First-principles data

r²SCAN run on monoclinic N3NbTa5 (Cm), +2% biaxial strain in the (001) plane, other dimensions held (remark: doubtful) finished: energy relative to the unstrained cell = 21.77 meV/atom
DFT-LDA run on hexagonal As2Ga3P (P63mc) finished: formation energy = -0.3 eV per atom
GFN1-xTB (tight binding) run on RuCo3Si8 (C2/m) finished: volume = 14 Å³ per atom
rev-vdW-DF2 run on tetragonal AgNaSe (P4/nmm) (remark: doubtful: the gap is so narrow that the bands may be inverted) finished: hole mass (harmonic mean over directions) = 0.151 m_e
DFT-LDA run on ZrI5 (Cmcm) (remark: doubtful: it includes the strain energy of another functional's geometry) finished: formation energy = -1.0 eV per atom
PBE+D3 run on rhombohedral B2InP3 (R3), +2% biaxial strain in the (11-20) plane finished: hole mass (harmonic mean over directions) = 0.369 m_e
GGA-PBEsol run on ceria (CeO2) (Fm-3m), +1% biaxial strain in the (111) plane finished: static dielectric constant = 30; vs experiment: unstrained CeO2 (Fm-3m): static permittivity = 26 (bulk)
DFT-LDA run on AuInSn (Cm) finished: volume = 23 Å³ per atom
SevenNet-0 (machine-learned potential) run on hexagonal Fe4MnNb (P63mc) finished: volume = 12 Å³ per atom
HSE06@PBE run on tetragonal HfO8Si2Zr (I-4m2) finished: calculated smallest direct gap = 7.395 eV
DFT-LDA run on Al6Se5S, sheet finished: ionization energy = 5.8 eV
SevenNet-0 (machine-learned potential) run on tetragonal MoO12W3 (P4mm), at 8 GPa finished: volume = 14 Å³ per atom
PBE+D3(BJ) run on trigonal Ge2S3Se (P3m1), on the lattice of Sn2S3Se finished: elastic constant C44 = 9.53 GPa, Poisson's ratio (Hill average) = 0.148
r²SCAN run on MgCuO2 (P-6m2) finished: density of states within about 0.2 eV of the Fermi level = 0.430 states/eV per atom, mean Fermi velocity = 2.986 10⁵ m/s
GGA-PBE run on hexagonal AsFe6Ga (P-6m2), no spin finished: density of states within about 0.2 eV of the Fermi level = 2.489 states/eV per atom, energy relative to the ferromagnetic start = 316.6 meV per Fe atom
GGA-PBE run on hexagonal AsCr2P (P-6m2) finished: lowest optical phonon at the zone centre (negative if imaginary) = 197.6 cm⁻¹
rev-vdW-DF2 run on trigonal I6Pb2Zn (P3m1) finished: electron effective mass = 0.60 electron masses
PBE+U run on Na4Ag2Fe3O6 (C2/c) finished: volume = 14 Å³ per atom
DFT-LDA run on monoclinic MoO4Se (P2/m), at 7.5 GPa finished: magnetic moment = 0.0 μB per atom
r²SCAN run on cubic Cu (Fm-3m) finished: density of states within about 0.2 eV of the Fermi level = 0.283 states/eV per atom, mean Fermi velocity = 11.52 10⁵ m/s, shear modulus (Hill average) = 57.81 GPa, Young's modulus (Hill average) = 155.2 GPa, elastic constant C11 = 201.9 GPa, elastic constant C12 = 145.0 GPa; vs experiment: shear modulus = 44.1 GPa (291 K), Young's modulus = 130 GPa (fcc), C11 = 168 GPa (fcc, single crystal, 298 K), C12 = 121.4 GPa (single crystal, 300 K)
GGA-PBE run on tetragonal CoNiRu2 (P4/mmm) finished: lowest optical phonon at the zone centre (negative if imaginary) = 162.0 cm⁻¹
GGA-PBEsol run on BN, 2D sheet, +1% biaxial strain in its plane finished: electron affinity = 1.4 eV
r²SCAN run on orthorhombic O9SnSr3Zr2 (Cmmm), at 12 GPa finished: lattice constant a = 5.702 Å, lattice constant b = 17.11 Å, lattice constant c = 4.048 Å, density = 5.955 g/cm³, mean distance to the nearest neighbour = 2.172 Å, mean distance from the Sr site to its first shell of neighbours = 2.833 Å
revTPSS run on tetragonal ClFLi2 (P4/mmm) (remark: without LO-TO splitting) finished: highest zone-center phonon = 497 cm⁻¹